Calculated properties

Task: estimate the the study of doping limits (r²SCAN+rVV10, against HSE06's band edges) result for cesium silver antimony chloride double perovskite.
Answer: n-type doping limit below the conduction band minimum 1.61 eV and p-type doping limit above the VBM -0.59 eV

Q: What does DFT-r2SCAN give for monoclinic Al₃PdGd₂(101) in P2₁/m, #11?
A: The E_vac − EF is 3.19 eV.

Q: What does DFT-PBEsol give for hexagonal VZr₂₇Te₂₆(0001) in P6̄m2, #187?
A: The surface energy per unit area is 1.51 J/m².

Task: estimate the r²SCAN+rVV10 result for cubic Cd₂₄Hg₇AgSe₃₂ in P4̄3m, #215.
Answer: ρ 6.15 g/cc, energy relative to competing phases 21 meV atom⁻¹, atomization energy per atom 2.55 eV/atom and electronic DOS g(EF) 0.22 per eV per atom

Q: What does DFT-r2SCAN give for rhombohedral InCdAsS(101̄4) in R3m, #160?
A: The surface energy per unit area is 0.68 J/m².

Q: What does DFT-r2SCAN give for orthorhombic NiScSi in Pnma, #62?
A: The volume is 14.7 A^3/atom.
In experiments on it, the volume is 14.81 Å³/atom (diffraction).

Q: What does r²SCAN+rVV10 give for Tb2Mg in I4/mmm?
A: The volume is 28.8 A^3/atom.

Q: What does DFT-r2SCAN give for orthorhombic NiGdC₂ in Amm2, #38?
A: The E_form is -0.39 eV/atom.